DFT results

1. trigonal NiMn12Cl20F6 (P-3, #147): r2SCAN+U cell volume per atom 21.9 Å3/atom
2. orthorhombic La2SeS2 (Pnma, #62): r2SCAN+D4 ρ_calc 5.39 g/cm3, formation energy with respect to competing phases -10 meV/atom
3. tetragonal Mg2ThTe4 (I422, #97): HSE06 hybrid DFT calculated minimum direct band gap 1.25 eV
4. CONCl (P21): r2SCAN+D4 magnetization M 0.00 μ_B/atom
5. monoclinic K3P7S19 (P21, #4): HSE06 hybrid DFT calculated minimum direct band gap 3.03 eV
6. tetragonal KIOF4 (P4/n, #85): G0W0@r2SCAN (with r2SCAN's spin-orbit coupling added) calculated spin-orbit-corrected G0W0 minimum direct gap 8.78 eV, calculated difference between the direct and fundamental band gaps (G0W0+SOC) 0.04 eV
7. tetragonal NaRh4As2Te (P4/mmm, #123): r2SCAN meta-GGA bulk modulus B0 114 GPa
8. orthorhombic Pd2B (Pnnm, #58): r2SCAN meta-GGA cell volume per atom 12.7 Å3/atom [experimental value: volume 12.47 Å³/atom (diffraction)]
9. hexagonal CsLiSO4 (lithium cesium sulfate) (P63, #173): r2SCAN meta-GGA magnetization M 0.00 μ_B/atom
10. orthorhombic LaFe2Si3 (Cmcm, #63): r2SCAN meta-GGA magnetization M 0.00 μ_B/atom
11. tetragonal CsCd3AuTe4 (I-4m2, #119): r2SCAN+rVV10 cell volume per atom 36.5 Å3/atom
12. trigonal ZrGe2O6 (P-31m, #162): DFT (PBE) ρ_calc 5.69 g/cm3, formation energy with respect to competing phases 26 meV/atom, crystal binding energy relative to isolated atoms 5.78 eV per atom
13. RbBi2BrF6 (P-3m1): HSE06 hybrid DFT calculated minimum direct band gap 5.17 eV
14. Fe2MnGa (P4/mmm), no spin: r2SCAN meta-GGA shear modulus G 107 GPa, E 282 GPa
15. SrFeO3 (R-3m): HSE06 hybrid DFT bandgap calculated with the HSE06 hybrid functional 0.83 eV [experimental value: SrFeO3 (Pm-3m): band gap 0.0 eV (film, ellipsometry)]
16. rhombohedral MnMo2O4 (R-3m, #166): r2SCAN+U ρ_calc 5.88 g/cm3
17. rhombohedral Y2CdSeS3 (R-3m, #166): r2SCAN+D4 ρ_calc 4.25 g/cm3, formation energy with respect to competing phases 31 meV/atom
18. rhombohedral CsMgH3 (R-3m, #166): GW (G0W0@r2SCAN) calculated band gap 5.14 eV
19. monoclinic CdTiGeO5 (C2/c, #15): r2SCAN meta-GGA cell volume per atom 11.9 Å3/atom
20. tetragonal AgBe2BS4 (I-42m, #121): HSEsol E_form -0.76 eV per atom
21. hexagonal ScHCl2 (P63/mmc, #194), gap: HSE06, wavelength: 589, thickness: 500: r2SCAN+rVV10 calculated Kane parameter Ep for the transition across the lowest direct bandgap 4.32 eV
22. trigonal Li3CeSb2 (P-3m1, #164): r2SCAN meta-GGA calculated minimum direct band gap 0.59 eV
23. triclinic Ba2Al6S11 (P1, #1): DFT (PBEsol) mean linear thermal expansion coefficient at 300 K (full QHA, PBEsol) 12.3 ppm/°C, fraction of the positive contribution to thermal expansion canceled by modes with negative Grüneisen parameters at 300 K (PBEsol) 0.0 %
24. cubic Na2LiHg (F-43m, #216): r2SCAN meta-GGA magnetization M 0.00 μ_B/atom
25. triclinic Hf2TeBr6 (P-1, #2), non-spin-polarized: r2SCAN+rVV10 E_form -1.44 eV per atom
26. tetragonal Ba4Cr2S4I5 (I4/m, #87): r2SCAN+rVV10 conduction band edge spin splitting 0.00 eV
27. HfPd2Zn (Fm-3m): r2SCAN meta-GGA shear modulus G 33 GPa, E 93 GPa
28. tetragonal NaInAl2S4 (P4/mcc, #124): r2SCAN meta-GGA relative mass loss Δm/m0 for the first S removal step 5.0 %
29. AgHgSbSe2S (Cmc21): r2SCAN+rVV10 formation energy with respect to competing phases 68 meV/atom
30. tetragonal ThMnSi3 (I4mm, #107): r2SCAN meta-GGA cell volume per atom 17.2 Å3/atom
31. elpasolite Cs2KEuCl6: r2SCAN+rVV10 (remark: the magnetic order is undecided) magnetization M 0.60 μ_B/atom
32. BaCu2O4 (Cmmm): r2SCAN+rVV10 ρ_calc 5.08 g/cm3, formation energy with respect to competing phases -58 meV/atom, crystal binding energy relative to isolated atoms 4.57 eV per atom